With B3LYP, we obtain for orthorhombic calcium zirconate a volume of 13.1 Å³/atom. Experiment gives it a volume of 12.87 Å³/atom (diffraction).
Calculations on thallium selenoiodide (space group #128) with r²SCAN-L yield a volume of 39.6 Å³/atom. Experimentally, it has a volume of 37.04 Å³/atom (diffraction).
With BLYP, we obtain for Ba2ZrS4 (space group I4/mmm) a lattice constant a of 5.073 Å and a lattice constant c of 16.081 Å. As measured, it has a = 4.854, c = 15.911 Å (single crystal, 100 K, single-crystal X-ray diffraction).
With optB86b-vdW, we obtain for strontium thiogallate (space group #70) a formation energy of -1.25 eV/atom.
With OFR2, we obtain for PbBi₂S₄ (space group #62) a lattice constant a of 11.703 Å, a lattice constant b of 4.061 Å and a lattice constant c of 14.498 Å. In experiments on PbBi2S4 (Pnma), a = 11.79, b = 14.59, c = 4.1 Å (orthorhombic galenobismutite, Pnam, Pnam setting, X-ray diffraction, on the paper's own axes).
With LAK, we obtain for ZnB₁₂O₁₄(OH)₁₀ (space group #14) a formation energy of -2.05 eV/atom.
With r²SCAN0, we obtain for rutile chromium dioxide (space group #136) a net magnetic moment of 0.67 μB/atom. In experiments on it, the saturation moment per atom is 0.67 μB (rutile, 0 K).
With SCAN, we obtain for Ag7PbP3S12 (space group P21/c) a formation energy of -0.29 eV/atom.
Calculations on B20 PtAl with LDA yield a lattice constant a of 4.834 Å. When it is measured, a = 4.85 Å (cubic).
Calculations on rocksalt thorium monocarbide with rVV10 yield a volume of 19.7 Å³/atom.
Calculations on orthorhombic perovskite strontium zirconate (space group #62) with PBE0 yield a lattice constant a of 5.827 Å, a lattice constant b of 8.193 Å and a lattice constant c of 5.779 Å. In experiments on it, a = 4.1 Å (perovskite, on the paper's own axes).
With r²SCAN+D4, we obtain for C40 NbSi2 (space group P6222) a volume of 14.4 Å³/atom. In the lab, it shows a volume of 14.60 Å³/atom (diffraction).
With B3LYP, we obtain for La₁₀OSe₁₄ (space group #142) a volume of 28.3 Å³/atom. Measurements on it find a volume of 26.52 Å³/atom (153 K, diffraction).
Calculations on CaB6 (space group Pm-3m) with BEEF-vdW yield a formation energy of -0.42 eV/atom. As measured, CaB6 (Pm-3m) has a formation enthalpy of -28.6 kcal/mol (298 K).
With SCAN, we obtain for RuGa₂ (space group #70) a lattice constant a of 4.698 Å, a lattice constant b of 8.151 Å and a lattice constant c of 8.656 Å. Measurements on it find a = 8.19, c = 8.712 Å (orthorhombic TiSi2 type, ceramic, powder XRD, on the paper's own axes).
Calculations on zincblende mercury selenide with vdW-DF-cx (remark: without LO-TO splitting) yield a highest zone-center phonon frequency of 122 cm-1. As measured, it has a highest zone-centre phonon of 132 cm⁻¹ (far-infrared reflectivity).